With GGA-PBEsol, we obtain for B1 CaSe (remark: without LO-TO splitting) a highest phonon wavenumber at q = 0 (without LO–TO splitting) of 182 1/cm. In the lab, it shows a highest zone-centre phonon of 168 cm⁻¹ (single crystal, infrared reflection). Calculations on CsSnAs (P6₃mc) with LDA (remark: without LO-TO splitting) yield a highest phonon wavenumber at q = 0 (without LO–TO splitting) of 213 1/cm. With PET-OMAD-S (machine-learned potential), we obtain for LiPdAl₂ (Fm3̄m) (remark: without LO-TO splitting) a highest phonon wavenumber at q = 0 (without LO–TO splitting) of 421 1/cm. With GGA-PBEsol, we obtain for K₂Te (Fm3̄m) (remark: without LO-TO splitting) a highest phonon wavenumber at q = 0 (without LO–TO splitting) of 112 1/cm. Calculations on Hf2Pd (I4/mmm) (-0.5% biaxial strain in the (001) plane) with GGA-PBEsol (remark: without LO-TO splitting) yield a highest phonon wavenumber at q = 0 (without LO–TO splitting) of 173 1/cm. Calculations on tetragonal PdO (P42/mmc) with PET-OMAD-S (machine-learned potential) (remark: without LO-TO splitting) yield a highest phonon wavenumber at q = 0 (without LO–TO splitting) of 623 1/cm. Experimentally, it has a highest zone-centre phonon of 651 cm⁻¹ (B1g, highest of Raman-active modes only, Raman scattering). With GGA-PBEsol, we obtain for elpasolite Cs₂AgInCl₆ (remark: without LO-TO splitting) a highest phonon wavenumber at q = 0 (without LO–TO splitting) of 276 1/cm. Experimentally, it has a highest zone-centre phonon of 298 cm⁻¹ (powder, Raman spectroscopy). With GGA-PBEsol, we obtain for CaAuAs (F4̄3m) (remark: without LO-TO splitting) a highest phonon wavenumber at q = 0 (without LO–TO splitting) of 210 1/cm. Calculations on B19 WIr with GGA-PBEsol (remark: without LO-TO splitting) yield a highest phonon wavenumber at q = 0 (without LO–TO splitting) of 190 1/cm. Calculations on θ-TaN (+0.75% uniaxial strain along [1-100]) with GGA-PBEsol (remark: without LO-TO splitting) yield a highest phonon wavenumber at q = 0 (without LO–TO splitting) of 552 1/cm. Calculations on Ru3Ag (P4/mmm) with GGA-PBEsol (remark: without LO-TO splitting) yield a highest phonon wavenumber at q = 0 (without LO–TO splitting) of 207 1/cm. With PET-MAD-S 1.6 (machine-learned potential), we obtain for KScTe2 (R-3m) (remark: without LO-TO splitting) a highest phonon wavenumber at q = 0 (without LO–TO splitting) of 247 1/cm. With GGA-PBEsol, we obtain for Sr₂PdO₃ (Immm) (remark: without LO-TO splitting) a highest phonon wavenumber at q = 0 (without LO–TO splitting) of 648 1/cm. Calculations on akimotoite (MgSiO3) (R-3) (at 9 GPa) with PET-OMAD-S (machine-learned potential) (remark: without LO-TO splitting) yield a highest phonon wavenumber at q = 0 (without LO–TO splitting) of 817 1/cm. In the lab, MgSiO3 (R-3) at ambient pressure shows a highest zone-centre phonon of 802 cm⁻¹ (powder, 293 K, Raman spectroscopy). With PET-OMAD-S (machine-learned potential), we obtain for AgAuS (Cmcm) (remark: without LO-TO splitting) a highest phonon wavenumber at q = 0 (without LO–TO splitting) of 324 1/cm. With LDA, we obtain for YCu₂In (Fm3̄m) (on the lattice of YAg2In) (remark: without LO-TO splitting) a highest phonon wavenumber at q = 0 (without LO–TO splitting) of 148 1/cm. With PET-OMAD-S (machine-learned potential), we obtain for TaVN (P4/nmm) (remark: without LO-TO splitting) a highest phonon wavenumber at q = 0 (without LO–TO splitting) of 575 1/cm. Calculations on ZrHg₃ (Pm3̄m) with LDA (remark: without LO-TO splitting) yield a highest phonon wavenumber at q = 0 (without LO–TO splitting) of 141 1/cm. Calculations on wurtzite HgTe (P63mc) with GGA-PBEsol (remark: without LO-TO splitting) yield a highest phonon wavenumber at q = 0 (without LO–TO splitting) of 136 1/cm. As measured, HgTe (zinc blende, F-43m) has a highest zone-centre phonon of 116 cm⁻¹ (film, 1.5 K, resonant Raman scattering). Calculations on IrAgNiAl3 (P4mm) with GGA-PBEsol (remark: without LO-TO splitting) yield a highest phonon wavenumber at q = 0 (without LO–TO splitting) of 399 1/cm. Calculations on Y2ScInN4 (R-3m) with GGA-PBEsol (remark: without LO-TO splitting) yield a highest phonon wavenumber at q = 0 (without LO–TO splitting) of 581 1/cm. Calculations on cubic ZrAl₃ with GGA-PBEsol (remark: without LO-TO splitting) yield a highest phonon wavenumber at q = 0 (without LO–TO splitting) of 329 1/cm. With GGA-PBE, we obtain for rhombohedral GeTe (-2% biaxial strain in the (0001) plane) (remark: without LO-TO splitting) a highest phonon wavenumber at q = 0 (without LO–TO splitting) of 147 1/cm. Measurements on unstrained GeTe (rhombohedral, R3m) find a highest zone-centre phonon of 140 cm⁻¹ (A1 mode, Raman). With LDA, we obtain for NaHF2 (R-3m) (at 2 GPa) (remark: without LO-TO splitting) a highest phonon wavenumber at q = 0 (without LO–TO splitting) of 1887 1/cm. Experimentally, NaHF2 (R-3m) at ambient pressure has a highest zone-centre phonon of 1500 cm⁻¹ (A2u, HF2 asymmetric stretch, broad band, vibrational and neutron spectroscopy).